Simulation summary

Task: estimate the r2SCAN result for Zr2Si2AsTe (I4/mmm).
Answer: formation energy -0.85 eV per atom

Q: What does r2SCAN+rVV10 give for Cu1 K1 Sc2 Te4 (R3m)?
A: The formation energy is -1.19 eV per atom.

Task: estimate the r2SCAN result for melilite-type Ca2ZnSi2O7.
Answer: formation energy -3.00 eV per atom

Task: estimate the r2SCAN result for CaMgSi (P-62m).
Answer: formation energy -0.49 eV per atom

Task: estimate the r2SCAN+rVV10 result for Ba2TeF2 (I4/mmm).
Answer: formation energy -3.40 eV per atom

Task: estimate the r2SCAN result for LaSBr (P21/c).
Answer: formation energy -2.45 eV per atom

Q: What does r2SCAN give for Ir4 O1 Sb2 Sn2 Zr4 (Cmm2) (spin polarization neglected)?
A: The formation energy is -0.97 eV per atom.

Q: What does r2SCAN+rVV10 give for Ba2 N2 Th1 (P-3m1)?
A: The formation energy is -1.14 eV per atom.

Task: estimate the HSE06+D3 result for Cl2 S2 Zr1 (P-1).
Answer: formation energy -1.59 eV per atom

Task: estimate the r2SCAN result for AcOs2B2 (Fddd).
Answer: formation energy -0.44 eV per atom

Q: What does HSE06 give for Ca(N3)2 (Fddd)?
A: The formation energy is -0.06 eV per atom.
In experiments on Ca(N3)2 (Fddd), the formation enthalpy is 3.5 kcal/mol (298 K).

Q: What does r2SCAN give for Al1 Lu1 S3 (Pnma)?
A: The formation energy is -1.78 eV per atom.

Q: What does r2SCAN give for Al10 Cu3 Zr2 (P4/mmm)?
A: The formation energy is -0.32 eV per atom.

Q: What does r2SCAN give for Ca1 Cd1 Si1 (P6_3/mmc)?
A: The formation energy is -0.41 eV per atom.

Task: estimate the r2SCAN result for Au2 Re3 Se6 (C2/c).
Answer: formation energy -0.34 eV per atom

Q: What does r2SCAN give for Pd13 Sb2 Y3 (P4/mmm)?
A: The formation energy is -0.76 eV per atom.

Q: What does r2SCAN+rVV10 give for tysonite LaF3 (P-3c1)?
A: The formation energy is -4.56 eV per atom.
Experimentally, it has a formation enthalpy of -1700 kJ/mol (298.15 K, fluorine bomb calorimetry).

Q: What does r2SCAN give for N2 O1 Zr2 (C2/m)?
A: The formation energy is -2.35 eV per atom.

Task: estimate the PBE result for Cs1 P2 Rh2 (I4/mmm).
Answer: formation energy -0.77 eV per atom

Q: What does PBEsol give for As2 Cu2 Te2 Zr3 (R-3m)?
A: The formation energy is -0.70 eV per atom.

Q: What does r2SCAN give for Ge2 La1 Rh2 (I4/mmm)?
A: The formation energy is -0.97 eV per atom.

Q: What does r2SCAN give for K2SnO2 (P212121)?
A: The formation energy is -1.56 eV per atom.

Q: What does r2SCAN+rVV10 give for Lu2 Te3 (R-3)?
A: The formation energy is -1.54 eV per atom.

Task: estimate the r2SCAN+rVV10 result for B1 Na3 S3 (C2/c).
Answer: formation energy -1.13 eV per atom

Task: estimate the r2SCAN+rVV10 result for Ba1 Bi1 Br1 O2 (P4/nmm).
Answer: formation energy -2.04 eV per atom

Q: What does r2SCAN give for BaMo2As2 (P4/mbm)?
A: The formation energy is -0.56 eV per atom.

Q: What does r2SCAN give for Na3 O4 V1 (P-43n)?
A: The formation energy is -2.29 eV per atom.
In the lab, Na3 O4 V1 (phase not stated) shows a formation enthalpy of -420 kcal/mol (298 K).

Task: estimate the r2SCAN+rVV10 result for Ga4 Pd3 Sn3 (Im-3m).
Answer: formation energy -0.28 eV per atom

Q: What does PBE give for Ir1 Ni4 Zr1 (F-43m)?
A: The formation energy is -0.38 eV per atom.

Q: What does r2SCAN+rVV10 give for H6 Ra2 Ru1 (P-3m1)?
A: The formation energy is -0.53 eV per atom.

Task: estimate the PBE result for rocksalt HgO (Fm-3m).
Answer: formation energy -0.12 eV per atom
Experiment gives HgO (red, orthorhombic, Pnma) a formation enthalpy of -90.71 kJ/mol (298.15 K).

Q: What does r2SCAN give for H3 Mg1 Na1 (R-3c)?
A: The formation energy is -0.30 eV per atom.
When H3 Mg1 Na1 (Pnma) is measured, the formation enthalpy is -145 kJ/mol (from hydrogen's equilibrium pressures).